[r2SCAN meta-GGA] In2Al3As5 (R3m): calculated bandgap energy = 1.24 eV
[DFT (PBEsol)] Ba2MgS2I2 (I4/mmm): ε(0) = 12.1
[r2SCAN meta-GGA] NaNiO2 (P21/c): volume per atom = 9.8 Å^3/atom; vs expt.: NaNiO2 (C2/m): volume 9.98 Å³/atom (diffraction)
[r2SCAN meta-GGA] Ca5Mg (P4/mmm): cell parameter a = 3.992 Å, lattice parameter c = 14.82 Å, D_calc = 1.580 g/cc, mean nearest-neighbour distance = 3.678 Å, average nearest-neighbor distance around Mg (CN = 8) = 3.432 Å
[PET-OMat-S (machine-learned potential)] Al6PAs3Sb2 (P3m1): elastic tensor component C44 = 27.41 GPa, Poisson's ratio (Hill) = 0.267, Vickers hardness (empirical model) = 5.012 GPa, longitudinal wave speed c_L in a polycrystal = 5.362 km/s, aggregate shear-wave velocity V_S = 3.022 km/s, Debye characteristic temperature from elastic data = 341.5 K
[HSEsol] ScAl2N3 (Imm2): calculated bandgap energy = 3.71 eV
[HSE06 hybrid DFT] Al4PAs3 (Pmm2): formation energy = -0.66 eV/atom
[r2SCAN+D3(BJ)] AgNCO (P2_1/m), (001)-plane biaxial strain: +2%, cell clamped out of plane (remark: without LO-TO splitting): highest Γ-point phonon frequency = 2235 cm⁻¹; vs expt.: unstrained AgNCO (P21/m): highest zone-centre phonon 2152 cm⁻¹ (powder, FT-IR absorption)
[DFT (PBEsol)] TaRe (Pm-3m), lattice parameters set to TaMn values: density of states N(E) averaged over approximately E_F ± 0.2 eV = 0.223 states/eV per atom, ⟨v_F⟩ = 9.948 10⁵ m/s
[rVV10] PS2 (P21): volume per atom = 22.6 Å^3/atom
[DFT (PBEsol)] Cu2CdCl4 (P-42m): Debye characteristic temperature from elastic data = 162.9 K
[DFT (PBEsol)] CsBaSb (P4/nmm) (remark: doubtful): hole effective mass (harmonic mean over directions) = 1.111 m_0
[r2SCAN meta-GGA] SrZnSeO5 (C2/c): volume per atom = 12.2 Å^3/atom
[DFT-LDA] NiRhAl2 (R3m): formation energy = -0.28 eV/atom
[PBEsol+DMFT] rock-salt CrN (Fm-3m): largest persistent d-electron local moment in the paramagnet = 2.784 Bohr magnetons, largest instantaneous d-shell magnetic moment = 3.004 Bohr magnetons
[BEEF-vdW] Cd3Zn2S4Se (R3m), -1% strain applied along the [11-20] axis: strain energy = 0.507 meV/atom, tension-positive uniaxial stress = -0.536 GPa
[DFT (PBEsol)] Ti2MoNi (Fm-3m): density of states N(E) averaged over approximately E_F ± 0.2 eV = 0.538 states/eV per atom, ⟨v_F⟩ = 3.440 10⁵ m/s, G_VRH = 83.94 GPa, E_VRH = 218.4 GPa, elastic tensor component C11 = 310.7 GPa, elastic tensor component C12 = 119.2 GPa
[r2SCAN meta-GGA] Mg2SSe (I-42d): average high-frequency dielectric constant = 4.015, direction-averaged n(0) = 2.004, linear birefringence (e-ray index minus o-ray index) = 0.001
[DD-r2SCANH] InGa2AlSb4 (Cm): calculated E_g (direct) = 0.885 eV
[MS-PBEl] BaRh2GaAs (I4mm), under biaxial strain of -0.5% in the (100) plane: density of states N(E) averaged over approximately E_F ± 0.2 eV = 0.259 states/eV per atom
[PET-OMat-S (machine-learned potential)] Na2LiInI4 (I4/mmm): G_VRH = 7.67 GPa, E_VRH = 19.54 GPa, elastic tensor component C11 = 28.38 GPa, elastic tensor component C12 = 4.62 GPa, elastic tensor component C13 = 7.47 GPa, elastic tensor component C33 = 35.45 GPa
[r2SCAN+rVV10] CoNi3F4Br4 (Cm) (remark: not the ground state): largest normal-mode wavenumber at the simulation cell's Brillouin-zone center = 389.3 cm⁻¹, highest spin magnetic moment among all atomic sites = 2.605 Bohr magnetons, CoFBr–NiFBr mixing energy (P21/m endmembers as reference) = 2.301 meV/atom
[vdW-DF3-opt2] GaAl3N3P (Amm2): volume per atom = 12.9 Å^3/atom
[DFT (PBEsol)] Sb2SiO5 (Cmc21): hole effective mass (harmonic mean over directions) = 1.862 m_0, G_VRH = 40.75 GPa, E_VRH = 104.1 GPa, Poisson's ratio (Hill) = 0.277, longitudinal wave speed c_L in a polycrystal = 4.931 km/s